Simulation summary

MACE-MPA-0 (machine-learned potential) run on LiAgClBr (P4/mmm) finished: lowest zone-centre optic mode frequency (negative when imaginary) = -165.5 cm-1
r²SCAN+rVV10 run on Cl2 N2 Nb1 W1 (Cm, monoclinic) finished: calculated band gap = 0.00 eV
TPSS run on B11 TiAg (P4/nmm), -0.75% uniaxial strain along [100] finished: density of electronic states g(E) within roughly 0.2 eV on either side of the Fermi level = 0.480 states/eV per atom, mean Fermi velocity ⟨vF⟩ = 3.839 10⁵ m/s, strain energy Es = 0.530 meV per atom, applied uniaxial stress (σ > 0 for tension) = -1.273 GPa
LDA run on T-La2CuO4 (I4/mmm, tetragonal), -1% [001] uniaxial strain finished: density of electronic states g(E) within roughly 0.2 eV on either side of the Fermi level = 0.178 states/eV per atom
GGA-PBEsol run on N1 S1 Ta2 (Amm2, orthorhombic), +2.4% [010] uniaxial strain finished: density of electronic states g(E) within roughly 0.4 eV on either side of the Fermi level = 0.455 states/eV per atom, strain energy Es = 5.200 meV per atom, applied uniaxial stress (σ > 0 for tension) = 5.121 GPa
PBE+D3(BJ) run on Hg1 K6 Te4 (P6_3mc, hexagonal) finished: harmonic mean of the directional hole effective masses = 0.763 m_e
PBE+U run on La5 Mn1 O16 Os3 (P-1, triclinic) finished: magnetic moment = 0.08 μB per atom
PET-OMAD-S (machine-learned potential) run on Ag1 Ge2 Y2 (P4/mbm, tetragonal) finished: mean atomic volume = 20.9 Å3/atom
GGA-PBE run on C2 Co1 Cu1 (Amm2, orthorhombic) finished: a = 2.503 Å, lattice parameter b = 3.902 Å, c lattice constant = 7.130 Å, D_calc = 6.988 g/cm³, average nearest-neighbor distance = 1.715 Å, minimum first-shell distance around C = 1.459 Å
GGA-PBE run on Mo1 N2 Zr1 (R-3m, rhombohedral), +1.8% shear, axes [11-20] and [0001] finished: average nearest-neighbor distance = 2.211 Å, minimum first-shell distance around N = 2.207 Å, longest N bond length in the first coordination shell = 2.253 Å
GGA-PBEsol run on As1 Mn1 (Pnma, orthorhombic), (001) plane strained biaxially by -1.5% finished: longest As bond length in the first coordination shell = 2.535 Å, out-of-plane strain normal to (001) = 1.298 %
MACE-MPA-0 (machine-learned potential) run on Ge2 Sc2 Se1 Te4 (Cm, monoclinic) (remark: without LO-TO splitting) finished: ω_max(Γ) = 196 cm-1
GW (G0W0 from PBE) run on Al2 As1 Sb1 (R3m, rhombohedral) finished: calculated direct band gap = 1.275 eV
PBE+D3(BJ) run on Nb1 S3 Se1 Ti1 (P3m1, trigonal) finished: mean atomic volume = 19.1 Å3/atom
PW91 run on Al2 Ni1 Rh1 (C2/m, monoclinic) finished: mean atomic volume = 13.6 Å3/atom
GGA-PBEsol run on Fe2 Mn1 Si1 (Fm-3m, cubic), +2.4% [111] uniaxial strain finished: a = 5.546 Å, D_calc = 7.585 g/cm³, average nearest-neighbor distance = 2.384 Å, minimum first-shell distance around Mn = 2.389 Å, longest Mn bond length in the first coordination shell = 2.439 Å, average transverse strain = -0.514 % [experiment: unstrained Fe2 Mn1 Si1 (L21, Fm-3m): a = 5.663 Å (298 K)]
GGA-PBE run on Bi2 O8 Ti1 W1 (C2, monoclinic) finished: heat of formation = -2.02 eV/atom
GGA-PBEsol run on Mg1 Te3 Zn2 (Imm2, orthorhombic), +3% (001) biaxial strain, out-of-plane dimension fixed finished: average electron effective mass = 0.10 m_e
GGA-PBEsol run on ZnS (P63mc), +1% biaxial strain in the (0001) plane finished: mean atomic volume = 19.5 Å3/atom [experiment: unstrained ZnS (10-layer polytype, P63mc): volume = 19.76 Å³/atom (diffraction)]
r²SCAN run on Ba2ZrTiO6 (P4/mmm), at 4 GPa (remark: doubtful) finished: average electron effective mass = 0.72 m_e
BLYP run on 9R Li, +2% axial strain along [0001] at fixed cross-section finished: density of electronic states g(E) within roughly 0.2 eV on either side of the Fermi level = 0.490 states/eV per atom, mean Fermi velocity ⟨vF⟩ = 7.741 10⁵ m/s, strain energy Es = 0.692 meV per atom, applied uniaxial stress (σ > 0 for tension) = 0.616 GPa
GGA-PBEsol run on Ge1 O6 Sb2 (R3, rhombohedral) finished: bulk modulus K = 70 GPa
GGA-PBE run on rutile GeO2 (P42/mnm), +1.5% shear strain between [110] and [001] finished: harmonic mean of the directional hole effective masses = 1.349 m_e, strain energy Es = 0.890 meV per atom, τ = 1.944 GPa
GFN1-xTB (tight binding) run on Li1 Pt7 (Fm-3m, cubic), +1.6% [110] uniaxial strain finished: mean atomic volume = 15.7 Å3/atom [experiment: unstrained Li1 Pt7 (Fm-3m): volume = 14.41 Å³/atom (diffraction)]
GGA-PBEsol run on zinc-blende FeN (F-43m, cubic) finished: density of electronic states g(E) within roughly 0.2 eV on either side of the Fermi level = 0.645 states/eV per atom, mean Fermi velocity ⟨vF⟩ = 3.713 10⁵ m/s
GGA-PBE run on Mg3 S1 Se5 Zn3 (Cm, monoclinic), (001) plane strained biaxially by +2.25% finished: harmonic mean of the directional hole effective masses = 0.387 m_e, strain energy Es = 7.147 meV per atom, mean in-plane normal stress in the tension-positive convention = 2.076 GPa
PET-OMat-S (machine-learned potential) run on As, two-dimensional structure finished: mean 2D Young's modulus = 46.17 N/m
r²SCAN run on IrPtSi2 (Pmn21) finished: mean atomic volume = 14.6 Å3/atom
MACE-MPA-0 (machine-learned potential) run on Ni5 Pd1 (P-3m1, trigonal) finished: mean atomic volume = 11.8 Å3/atom
GGA-PBE run on CrTiHfN3 (I4mm), +2.25% shear strain between [110] and [001] finished: density of electronic states g(E) within roughly 0.2 eV on either side of the Fermi level = 0.382 states/eV per atom, near-EF spin polarization = -0.98 %, largest single-site spin moment (m_max) = 2.672 Bohr magnetons, strain energy Es = 2.011 meV per atom, τ = 2.812 GPa
optB86b-vdW+U run on 2H-CuInO2 finished: mean atomic volume = 13.9 Å3/atom [experiment: CuInO2 (R-3m): volume = 13.60 Å³/atom (diffraction)]
PET-OMAD-S (machine-learned potential) run on Au1 Hg1 (P6_3/mmc, hexagonal) finished: mean atomic volume = 22.1 Å3/atom